Calculated properties

Compound; Symmetry; System; Method; Remark; Result; experiment
VS2F5; P1; -; r2SCAN+U+rVV10; -; "field gradient Vzz (V) 1.69 ×10²¹ V/m²; field gradient's asymmetry (V) 0.14; quadrupole coupling size (V) 2.12 MHz; highest NQR line (V) 0.454 MHz"; -
Pt3Ba7; P63mc; -; r²SCAN; -; "states at the Fermi level per eV per atom of its element (Ba 5d) 0.65; states at the Fermi level per eV per atom of its element (Pt 5d) 0.089"; -
Pd3MnV; C2/c; -; r²SCAN; -; "states at the Fermi level per eV per atom of its element (V 3d) 1.31; states at the Fermi level per eV per atom of its element (Mn 3d) 0.24; states at the Fermi level per eV per atom of its element (Pd 4d) 0.25"; -
CsNdCdTe3; Cmcm; -; r2SCAN+rVV10; 4f levels left out; "calculated least direct gap 1.84 eV; calculated band gap with spin-orbit coupling 1.52 eV; calculated least direct gap with spin-orbit coupling 1.60 eV"; -
Ti5Cr3Li4O16; Cm; -; r2SCAN+U; -; formation energy -2.85 eV per atom; -
Pu3NiCs2O12; R-3m; -; r²SCAN; -; calculated band gap 0.78 eV; -
SnBa2Te3; C2/c; -; HSE06; -; "calculated least direct gap 2.28 eV; calculated band gap with spin-orbit coupling 2.16 eV; calculated least direct gap with spin-orbit coupling 2.18 eV"; -
CoFrF6; P-1; -; r2SCAN+U; -; "nearest neighbours (Co–F) 1.74 Å; nearest neighbours (Fr–F) 3.13 Å"; -
OsHgBr6; C2/c; 189Os Mössbauer spectroscopy; r2SCAN+rVV10; -; isomer shift against a source of ¹⁸⁹Ir (Os) 0.94 mm/s; -
Ni2CeSi2; I4/mmm; -; r²SCAN; -; "mean Bader basin volume (Ce) 18.6 Å³; mean Bader basin volume (Ni) 13.7 Å³; mean Bader basin volume (Si) 15.4 Å³"; -
MoNbTa2; P4/mmm; -; r²SCAN; -; formation energy -0.09 eV per atom; -
ZnYCsO3; Cmcm; -; r²SCAN; -; "mean Bader basin volume (Cs) 34.2 Å³; mean Bader basin volume (Y) 12.7 Å³; mean Bader basin volume (Zn) 10.8 Å³; mean Bader basin volume (O) 17.0 Å³"; -
In2H2Te2SO11; C2/c; -; r2SCAN+SOC; -; "valence spin splitting 0.00 meV; valence spin splitting coefficient α 0.00 eV Å; conduction spin splitting 0.00 meV; conduction spin splitting coefficient α 0.00 eV Å"; -
Ga3AuPd4La2; P-4m2; -; r²SCAN; -; "electrons per atom (filled shells, Au 5d) 9.6; band centre from the Fermi level (filled shells, Au 5d) -4.73 eV; electrons per atom (filled shells, Ga 4s) 1.2; band centre from the Fermi level (filled shells, Ga 4s) -6.52 eV; electrons per atom (filled shells, Ga 4p) 2.1; band centre from the Fermi level (filled shells, Ga 4p) -2.77 eV"; -
Zn13Fe3; Amm2; -; r²SCAN; -; "electrons per atom (filled shells, Fe 3d) 6.9; band centre from the Fermi level (filled shells, Fe 3d) -2.66 eV; electrons per atom (filled shells, Zn 3d) 10; band centre from the Fermi level (filled shells, Zn 3d) -7.92 eV"; -
LuCa2SbO6; C2/m; -; r²SCAN; -; electron effective mass 0.44 electron masses; -
Rh7Zr4Ge6; Im-3m; -; r²SCAN; -; states at the Fermi level 0.31 per eV per atom; -
AlN; F-43m; -; r²SCAN; -; "gap slope with pressure 4.0 meV/GPa; calculated gap slope with log volume -0.83 eV; calculated least direct gap slope with log volume -9.30 eV; hydrostatic bulk modulus 211 GPa"; "AlN (hexagonal, P63mc): bulk modulus 207.9 GPa; AlN (wurtzite, P63mc): pressure slope of the gap 49 meV/GPa"
SnRh2Y; I4/mmm; -; r²SCAN; -; resistivity times mean free path along worst axis 44.1 ×10⁻¹⁶ Ω m²; -
V2MnAg2SrO8; C2/c; -; r2SCAN+U; -; "field gradient Vzz (Ag) -9.67 ×10²¹ V/m²; field gradient's asymmetry (Ag) 0.07; field gradient Vzz (Sr) 4.33 ×10²¹ V/m²; field gradient's asymmetry (Sr) 0.58; quadrupole coupling size (Sr) 32.0 MHz; highest NQR line (Sr) 5.18 MHz"; -
Sc3Ni2Ag; P4/mmm; -; r²SCAN; -; "nearest neighbours (Sc–Ni) 2.72 Å; nearest neighbours (Sc–Ag) 2.97 Å"; -
C7H7NO6Sr; P-1; -; r2SCAN+rVV10; -; "energy above hull 145 meV/atom; cohesive energy 5.18 eV/atom; density 2.17 g/cm³"; -
C8H16N6S2; C2/c; -; HSE06; -; "calculated least direct gap 2.81 eV; calculated band gap with spin-orbit coupling 2.67 eV"; -
lanthanum orthoantimonate; I41/a; -; r²SCAN; -; "quadrupole coupling size (Sb) 92.3 MHz; highest NQR line (Sb) 27.7 MHz; field gradient Vzz (O) 11.8 ×10²¹ V/m²; field gradient's asymmetry (O) 0.05; quadrupole coupling size (O) 7.31 MHz; highest NQR line (O) 2.19 MHz"; -
Sn2AgPdBa; I-4m2; -; r²SCAN; -; "mean Bader basin volume (Ba) 27.5 Å³; mean Bader basin volume (Pd) 24.5 Å³; mean Bader basin volume (Ag) 23.2 Å³; mean Bader basin volume (Sn) 27.4 Å³"; -
TiBe2CsF8; P-1; -; r2SCAN+U; -; "mean Bader charge (Cs) 0.95 e; mean Bader charge (Be) 1.78 e; mean Bader charge (Ti) 2.25 e; mean Bader charge (F) -0.85 e"; -
Cr2P3O11; C2/c; -; r2SCAN+U; -; "other spins edge below the valence band top 0.79 eV; other spins edge above the conduction band bottom 3.28 eV"; -
CrGePO; P4/nmm; -; r²SCAN; -; formation energy -0.68 eV per atom; -
InCu2La; Pmma; -; r²SCAN; -; volume 20.7 Å³ per atom; InCu2La (Fm-3m): volume 20.14 Å³/atom (diffraction)
CuCrN4H12O4; C2/c; -; r2SCAN+U+rVV10; -; formation energy -0.71 eV per atom; -
CrO5P; P-1; -; r2SCAN+U+rVV10 shifted to the HSE06 gap; -; "refractive index at long wavelengths 2.22; electronic permittivity 4.91; refractive index at 589 nm 2.69; birefringence at long wavelengths 0.453; birefringence at 589 nm 0.876; onset of direct absorption at 1 per μm 1.93 eV"; -
ordered Hf0.5Zr0.5RhSb; R3m; -; r²SCAN; -; "energy above hull 0.0 meV/atom; cohesive energy 5.77 eV/atom; density 9.64 g/cm³; formation energy with spin-orbit coupling -1.094 eV/atom"; -